Calculated properties

TiOI (space group Pmmn) was studied in r²SCAN+rVV10, where its formation energy equals -2.14 eV/atom.
BaAgSb$_{2}$ (space group No. 139) was studied in r²SCAN, where its net magnetic moment equals 0.00 μB/atom.
LiMnCl$_{3}$ (space group No. 148) was studied in r²SCAN+U, where its volume equals 20.7 Å³/atom.
Within a learned potential, which relaxed it where DFT didn't, Pt$_{2}$CuGa$_{3}$ (space group No. 115) is found to have a volume, as a learned potential alone relaxes it of 16.81 Å³ per atom, a formation energy, as a learned potential alone relaxes it of -0.437 eV per atom and an energy above rivals, as a learned potential alone relaxes it of 115 meV per atom.
Within r²SCAN, Mn2NiCu2 (space group I4/mmm) is found to have a largest atomic moment of 3.82 μB, a magnetisation of 1.63 T, a size of the spin polarisation at Fermi level of 19 % and a lead of parallel spins over the best other order of 42 meV per magnetic atom.
NaLi2Bi (space group P63/mmc) was studied in GGA-PBE, where its net magnetic moment equals 0.00 μB/atom.
RbCoAlAs2 (space group P42/mmc) was studied in r²SCAN linear response, mean field, where its mean-field Néel temperature by linear response equals 399 K.
Within r²SCAN+U, ε-FeO(OH) is found to have a calculated least direct gap of 2.26 eV.
Ag$_{5}$PS$_{4}$Cl$_{2}$ (space group No. 38) was studied in GGA-PBE, where its density equals 4.80 g/cm³, its energy above competing phases equals -6 meV/atom and its cohesive energy equals 2.89 eV/atom.
Ti2ReNi9 (space group R-3m) was studied in r²SCAN, where its formation energy equals -0.28 eV/atom.
Ag$_{5}$BiS$_{4}$ (space group No. 36) was studied in r²SCAN+D4, where its net magnetic moment equals 0.00 μB/atom.
Within r²SCAN+rVV10, Ra$_{2}$BaAg$_{3}$P$_{3}$ (space group No. 189) is found to have a density of 6.92 g/cm³, an energy above competing phases of 17 meV/atom and a cohesive energy of 3.66 eV/atom.
Within GGA-PBE, Co2CrGe (space group Fm-3m) is found to have a formation energy of -0.11 eV/atom.
LaFe2AsN (space group Cmcm) was studied in r²SCAN, where its largest atomic moment equals 2.60 μB, its magnetisation equals 0.00 T, its size of the spin polarisation at Fermi level equals 0.0 % and its lead of parallel spins over the best other order equals -99 meV per magnetic atom. As measured, it has an ordered moment of 1.7 μB (for Fe, neutron powder diffraction at 300 K).
Within r²SCAN, PbHf$_{2}$O$_{5}$ (space group No. 12) is found to have a calculated band gap of 2.89 eV.
Sr(ClO4)2 (space group Fddd) was studied in r²SCAN, where its volume equals 12.7 Å³/atom. Experimentally, Sr(ClO4)2 (Pbca) has a volume of 14.79 Å³/atom (298 K, diffraction).
Within r²SCAN, KFeTi2Se5 (space group P21/m) is found to have a volume of 22.8 Å³/atom.
Within r²SCAN, Na$_{2}$Ag$_{2}$GeO$_{4}$ (space group No. 50) is found to have a formation energy of -1.25 eV/atom.
V$_{4}$MoBC$_{4}$ (space group No. 63) (NSP calculation) was studied in GGA-PBE, where its density equals 6.38 g/cm³, its cohesive energy equals 7.01 eV/atom and its states at Fermi level equals 0.51 per eV per atom.
HeAl2F6 (space group Fd-3m) was studied in DD-r²SCANH, where its excess of the least direct gap over the band gap by DD-r2SCANH equals 0.43 eV.
Within r²SCAN+rVV10, ThTe$_{3}$ (space group No. 11) is found to have a density of 7.15 g/cm³, an energy above competing phases of -24 meV/atom and a cohesive energy of 4.61 eV/atom. In the lab, it shows a density of 7.44 g/cm³ (ZrSe3 type, monoclinic, X-ray density, X-ray diffraction).
Within r²SCAN, HfCuGe (space group No. 194) (NSP calculation) is found to have a shear modulus of 75 GPa and a Young's modulus of 192 GPa.
Within r²SCAN+rVV10, ordered AuI$_{0.75}$Br$_{0.25}$ (space group No. 8) is found to have a volume of 32.6 Å³/atom.
BeSn(BO$_{3}$)$_{2}$ (space group No. 148) was studied in r²SCAN, where its electronic permittivity by r2SCAN equals 3.51.
Y$_{2}$FeC$_{4}$ (space group No. 72) was studied in r²SCAN+rVV10, where its volume equals 12.8 Å³/atom.
Within GGA-PBE, antiperovskite Mn$_{3}$PdN is found to have a volume of 12.0 Å³/atom. In the lab, Mn3PdN (Pm-3m) shows a volume of 12.60 Å³/atom (diffraction).
LiBeBrCl$_{2}$ (space group No. 36) was studied in GGA-PBE, where its net magnetic moment equals 0.00 μB/atom.
Ca(OH)$_{2}$ (space group No. 164) was studied in r²SCAN+D3, where its calculated band gap equals 5.00 eV.
NiAs-type MnO (space group No. 194) was studied in a study of an altermagnet's splitting in HSE06 (with r²SCAN+U's k-mesh correction) (remark: from a coarse k-mesh), where its mean altermagnetic splitting in HSE06 equals 0.103 eV.
Within r²SCAN, MnB$_{4}$ (space group No. 58) is found to have a bulk modulus of 280 GPa. Experiment gives MnB4 (monoclinic, Peierls-distorted, P21/c) a bulk modulus of 254 GPa (synchrotron powder X-ray diffraction in diamond anvil cell).
Within r²SCAN, Hf$_{4}$CoP (space group No. 124) is found to have a density of 12.49 g/cm³, an energy above competing phases of 102 meV/atom, a cohesive energy of 6.20 eV/atom and a states at Fermi level of 0.86 per eV per atom.
Mn$_{2}$Ga$_{3}$ (space group No. 139) was studied in r²SCAN, where its net magnetic moment equals 0.00 μB/atom.